Calculations on Ga2 Mg1 O4 (P4₁22) with G₀W₀@r²SCAN yield a least direct gap by G0W0 from r2SCAN of 5.83 eV and an excess of the least direct gap over the band gap by G0W0 from r2SCAN of 0.17 eV. Calculations on gamma-GaSe (start: r²SCAN) with G₀W₀@r²SCAN yield a least direct gap by G0W0 from r2SCAN of 2.14 eV and an excess of the least direct gap over the band gap by G0W0 from r2SCAN of 0.04 eV. Experimentally, it has a band gap of 2.0 eV.